First-principles data

[GGA-PBE] Ca₂ZrSnO₆ (space group P4/mmm) (remark: doubtful: it includes the strain energy of another functional's geometry): formation energy from the elements = -2.61 eV/atom
[HSE06@PBE] SnZnO₂ (space group P4mm), at 1 GPa: computed band-gap energy = 1.92 eV
[PBEsol+D3(BJ)] infinite-layer CaCuO₂, (100)-plane biaxial strain: -4.5%: computed band-gap energy = 0.00 eV; vs experimental value: unstrained CaCuO2 (P4/mmm): band gap = 1.5 eV
[GGA-PBEsol] ZrSi₃CGe₃ (space group Pmm2): electronic density of states near the Fermi level (within about 0.2 eV) = 0.171 states/eV per atom
[r2SCAN+D3(BJ)] Ga4Se3S (space group P3m1), -1.5% biaxial strain in the (0001) plane: lattice parameter a = 3.655 Å, c lattice constant = 32.07 Å, mass density = 4.905 g cm⁻³, average nearest-neighbor distance ⟨dNN⟩ = 2.408 Å, shortest Se–neighbor distance in the first coordination shell = 2.428 Å, longest Se bond length in the first coordination shell = 2.429 Å
[GGA-PBE] LiFe₆P₄ (space group P-6m2): cell volume per atom = 11.3 Å^3/atom
[DFT-LDA] hcp Co (space group P6₃/mmc): electronic density of states near the Fermi level (within about 0.2 eV) = 0.802 states/eV per atom, average vF = 3.954 10⁵ m/s, spin polarization near EF = -62.52 %, largest local magnetic moment (spin contribution) = 1.588 μB; vs experimental value: ordered moment = 1.72 μB (for Co, 0 K, neutron diffraction)
[GGA-PBE] MgZn₅O₆ (space group P3m1): computed band-gap energy = 1.23 eV
[GGA-PBE] Pd₂PtCo₃O₆ (space group C2/m), at 10 GPa: longest Pt bond length in the first coordination shell = 1.982 Å, change in cell volume = -4.298 %
[GGA-PBE] BiSb₃Se₆, two-dimensional (2D) nanosheet: conduction-band effective mass = 0.12 m0
[GGA-PBEsol] β-Li₃VO₄ (remark: doubtful): hole eff. mass (directional harmonic avg.) = 2.848 m0
[DFT-LDA] HfZrVN3 (space group P-3m1), P-3m1 order with 0% unlike pairs: cell volume per atom = 10.4 Å^3/atom
[GGA-PBE] InCoAu₂Sn₂ (space group Immm): electronic density of states near the Fermi level (within about 0.2 eV) = 0.807 states/eV per atom, spin polarization near EF = -50.02 %, largest local magnetic moment (spin contribution) = 1.270 μB
[GGA-PBE] orthorhombic MgGeN₂ (space group Pna2₁), (001)-plane biaxial strain: -1.5%: hole eff. mass (directional harmonic avg.) = 0.639 m0, strain energy = 5.868 meV/atom, avg. in-plane stress (+ = tension) = -5.182 GPa
[GGA-PBE] LiF (space group F-43m): E − E_rocksalt = 5.42 meV/atom
[PW91] WSSe (space group P-6m2): computed band-gap energy = 0.83 eV; vs experimental value: WSSe (P3m1): optical gap = 1.9 eV (film, 1 layer, 0 K, photoluminescence)